Calculated properties

| Crystal | Space group | Case | Method | Remark | Valence band maximum below the vacuum level [eV] | experimental value |
|---|---|---|---|---|---|---|
| (100)-oriented rutile-type SiO2 surface | - | 8.5 Å thick film | RPBE | - | 8.57 | SiO2 (amorphous): ionisation energy = 9.4 eV |
| Bi3SbS6 | - | sheet | revTPSS | doubtful | 6.18 | - |
| (110)-oriented chalcopyrite CuGaSe2 surface | - | 6.0 Å thick film | r²SCAN+D3(BJ) | - | 5.47 | - |
| ordered Ga0.4Al0.6As | - | film with its surfaces parallel to the (100) planes, ~8 Å slab cut parallel to {110} of the cubic parent structure, with P occupying the outermost As sites | DFT (PBE) | - | 5.39 | - |
| (11-20)-oriented ordered Ge0.25Si0.75 surface | No. 156 | 5.8-Å-thick slab passivated with hydrogen | DFT (PBE) | - | 5.13 | - |
| zinc-blende SiGe | F-43m | (110) surface, 7.9 Å film, hydrogen-capped | PBE0@PBE | - | 5.33 | - |
| (010)-oriented monoclinic HfO2 surface | No. 14 | 7.8 Å thick film | DFT (PBE) | - | 3.79 | - |
| GeTe | - | film with its surfaces parallel to the (11-20) planes, approx. thickness 13 Å, Cd instead of the outermost Ge | HSE06 hybrid DFT | - | 5.02 | - |
| SnGeSb4Te8 | No. 10 | two-dimensional crystal, 1 monolayer | HSE06@PBE | - | 4.87 | - |
| (11-20)-oriented ordered Mg0.25Cd0.75Te surface | No. 160 | 9.2 Å thick film | DFT-LDA | - | 5.54 | - |
| ScYN2 | - | film with its surfaces parallel to the (11-20) planes, approx. thickness 8 Å, Bi instead of the outermost Sc | r2SCAN meta-GGA | - | 3.15 | - |
| Cd2ZnTe3 | Imm2 | (010) surface, 6.7 Å film | optB88-vdW | - | 5.21 | - |
| HfSe2 | No. 194 | two-dimensional crystal, 3-layer | DFT-LDA | - | 6.09 | - |
| MoSeTe | No. 12 | two-dimensional crystal, 2-layer | optB86b-vdW | - | 5.14 | - |
| (11-20)-oriented Ga3As2Sb surface | No. 156 | 4.1 Å thick film | DFT (PBEsol) | - | 5.12 | - |
| In2AsSb | P3m1 | (11-20) surface, 6.8 Å film | DFT (PBE) | - | 4.98 | - |
| (110)-oriented zinc-blende GaP surface | No. 216 | 11.5 Å thick film | DFT (PBE) | - | 5.36 | ionisation energy = 6.01 eV ((110) face) |
| (100)-oriented Rb2S3 surface | No. 36 | 7.4 Å thick film | HSE06@PBE | - | 5.15 | - |
| ordered In0.75Ga0.25Se | No. 6 | two-dimensional crystal, 1 monolayer | revPBE+D3(BJ) | doubtful | 5.99 | - |
| (100)-oriented Ga4AlAs4Sb surface | No. 44 | 4.1 Å thick film | DFT (PBE) | - | 4.86 | - |
| (001)-oriented rutile SnO2 surface | - | 6.4 Å thick film | vdW-DF-cx | - | 7.03 | SnO2 (P42/mnm): ionisation energy = 8.6 eV |
| (010)-oriented GeSi2C2Sn surface | No. 8 | 3.4 Å thick film | DFT (PBEsol) | - | 5.05 | - |
| Ge2TeSe | Pmc21 | sheet, 3 layers | DFT-LDA | doubtful | 4.28 | - |
| ordered Zr0.75Hf0.25Se2 | - | two-dimensional crystal | DFT (PBEsol) | - | 5.83 | - |
| GaAs | - | (110) film, about 8 Å thick | revPBE | - | 4.65 | - |
| (100)-oriented InGa2PAs2 surface | No. 44 | 8.1 Å thick film | PBE+D3(BJ) | - | 5.01 | - |
| (11-20)-oriented InGaAl2P4 surface | No. 156 | 5.9 Å thick film | DFT (PBEsol) | - | 5.66 | - |
| InAs | - | film with its surfaces parallel to the (110) planes, thickness ≈ 9 Å | HSE06@PBE | - | 5.22 | - |
| (0001)-oriented ε-Lu2S3 surface | - | 12.0 Å thick film | r²SCAN+D4 | - | 7.50 | - |
| (001)-oriented ZnSnO3 surface | No. 12 | 7.5 Å thick film | DFT (PBEsol) | - | 7.75 | - |
| rock-salt SrSe | Fm-3m | (110) surface, 13.2 Å film | LAK | - | 4.39 | - |
| baddeleyite (ZrO2) | - | (010) surface plane, 5.2 Å thick film | DFT (PBE) | - | 3.84 | - |